compound, symmetry, theory, remark, cell volume per atom [Å³/atom], measured
cobalt antimonate (CoSb₂O₆), No. 136, HSE06, -, 11.2, volume 11.14 Å³/atom (diffraction)
rock-salt lead telluride, No. 225, PBE, -, 35.4, volume 33.90 Å³/atom (diffraction)
Pd₃Gd, No. 221, PBE+D3, -, 17.1, volume 16.98 Å³/atom (diffraction)
MoPt2-type VPt2, Immm, PBE+D3, -, 14.2, volume 14.39 Å³/atom (diffraction)
pyrite-type zinc disulfide, -, optB88-vdW, -, 18.0, -
Pb₂Pd, No. 140, vdW-DF-cx, -, 23.1, volume 22.95 Å³/atom (diffraction)
AuYGe, No. 186, PBEsol, -, 20.3, volume 20.52 Å³/atom (diffraction)
filled skutterudite Ru₄PrP₁₂, -, vdW-DF-cx, -, 15.4, -
Ga₃SmK₃B₁₂S₁₂I, No. 182, optB88-vdW, -, 20.9, "volume 21.05 Å³/atom (293 K, diffraction)"
TaTl₃S₄, No. 217, vdW-DF-cx, -, 27.6, volume 28.20 Å³/atom (diffraction)
Bi₁₂GeO₂₀, No. 197, optB86b-vdW, -, 15.9, volume 15.82 Å³/atom (diffraction)
Pb₂V₂O₁₁Se₂, No. 2, PBE+U, -, 14.9, "volume 14.04 Å³/atom (293 K, diffraction)"
Ti2Ga, P63/mmc, r²SCAN0, -, 16.2, volume 16.15 Å³/atom (diffraction)
neodymium ditelluride (NdTe₂), No. 129, r²SCAN+rVV10, -, 30.6, volume 29.30 Å³/atom (diffraction)
cadmium telluromolybdate (CdMoTeO₆), No. 113, HSE06+D3, D3 may have made this false, 13.7, volume 14.05 Å³/atom (diffraction)
chalcopyrite CuGaTe2, I-42d, OFR2, -, 26.6, -
monoclinic strontium aluminate, -, LDA, -, 13.1, volume 13.71 Å³/atom (diffraction)
DyFeO3, Pnma, HSE06+D3, -, 10.9, "volume 11.31 Å³/atom (293 K, diffraction)"
CuDyGe, No. 186, r²SCAN+D3, -, 18.3, -
A15 IrNb₃, -, r²SCAN0, -, 16.9, volume 16.92 Å³/atom (diffraction)
L21 InMnNi₂, -, AM05, -, 13.2, volume 13.96 Å³/atom (diffraction)
AlSb, F-43m, r²SCAN+D3, -, 29.1, volume 28.86 Å³/atom (diffraction)
B20 manganese monosilicide, No. 198, "PET-OMATPES (a learned potential that was trained on r²SCAN), at its own relaxed structure and not DFT's", -, 11.3, volume 11.82 Å³/atom (diffraction)
hemimorphite (Zn₄Si₂O₇(OH)₂·H₂O), -, r²SCAN+D3, -, 11.4, volume 11.48 Å³/atom (diffraction)
In₂Na₂SiS₆, No. 9, PBE0, -, 25.5, "volume 24.43 Å³/atom (293 K, diffraction)"
ScAu2, I4/mmm, revPBE+D3, -, 17.6, -
hexagonal iron germanide, -, "PET-OMATPES (a learned potential that was trained on r²SCAN), at its own relaxed structure and not DFT's", -, 14.8, FeGe (P213): volume 12.89 Å³/atom (diffraction)
Sc₅Si₃, No. 193, r2SCAN, -, 19.7, -
Ba2V4Te3O18, C2/c, r²SCAN0, -, 15.2, "volume 15.09 Å³/atom (293 K, diffraction)"
scheelite-type lithium lutetium fluoride, -, AM05, -, 11.7, -
Fe₃Y, No. 166, r²SCAN+D4, -, 15.6, -
Ca3ZrSi2O9, P21/c, r²SCAN+D4, -, 12.9, volume 13.05 Å³/atom (diffraction)